Computed values

- InCuSi<sub>2</sub>O<sub>6</sub> [C2/c, #15]: PBE formation energy from the elements -1.93 eV per atom
- cadmium germanium nitride (CdGeN<sub>2</sub>) [P3m1, #156]: RPBE formation energy from the elements 0.48 eV per atom
- ZrSiO4 [P312]: MACE-MPA-0+D3(BJ) (machine-learned potential) formation energy from the elements -3.04 eV per atom; vs measured: ZrSiO4 (I41/amd): formation enthalpy -2024 kJ/mol (298 K, NIST-JANAF thermochemical tables)
- EuBa<sub>3</sub>F<sub>8</sub> [P4mm, #99]: PBE+U formation energy from the elements -4.12 eV per atom
- Zn<sub>2</sub>GeTe<sub>3</sub> [P3m1, #156]: PET-MAD-S 1.6 (machine-learned potential) (remark: doubtful: it includes the strain energy of another functional's geometry) formation energy from the elements -0.31 eV per atom
- cadmium pyroantimonate (Cd<sub>2</sub>Sb<sub>2</sub>O<sub>7</sub>) [Fd-3m, #227]: PBE (remark: doubtful: it includes the strain energy of another functional's geometry) formation energy from the elements -1.34 eV per atom
- Bi<sub>3</sub>Cu<sub>2</sub>Au [P-3m1, #164]: PET-OMat-S (machine-learned potential) formation energy from the elements 0.06 eV per atom
- GaIn<sub>2</sub>As<sub>3</sub> [P3m1, #156]: PBE formation energy from the elements -0.25 eV per atom